Simulation summary

At the PBEsol level, K2SnAs2 (Ibam) (-1.6% uniaxial strain along [010]) shows a hole mass (harmonic mean over directions) of 1.188 m_e, an energy relative to the unstrained cell of 0.662 meV/atom and a uniaxial stress, positive in tension of -0.394 GPa.
Experimentally, MoCo3 (P63/mmc) has a formation enthalpy of -21.2 kJ/mol, or -0.05493 eV/atom (298 K, solid-electrolyte emf data). According to PET-OMat-S (machine-learned potential), MoCo3 (P-6m2) has an energy of formation of 0.17 eV per atom.
At the vdW-DF-cx level, Sc2In2Al3N7 (Cm) (-2.4% uniaxial strain parallel to [010]) shows a mean electron mass of 0.83 electron masses.
At the PBEsol level, LiAgHgSnS3Te (Cc) shows a volume of 25.1 Å³ per atom.
At the PBEsol level, MgY2Ni9 (R3m) (+1.5% biaxial strain parallel to (10-10)) shows a volume of 13.6 Å³ per atom.
According to r2SCAN, Sn5Se4Te (Immm) has a volume of 28.3 Å³ per atom.
At the r2SCAN level, Ru3CuCo3 (R3m) (remark: doubtful) shows a volume of 12.5 Å³ per atom.
According to HSE12, Hf2TaW6 (C2/m) has a density of states within about 0.2 eV of the Fermi level of 0.582 states/eV per atom.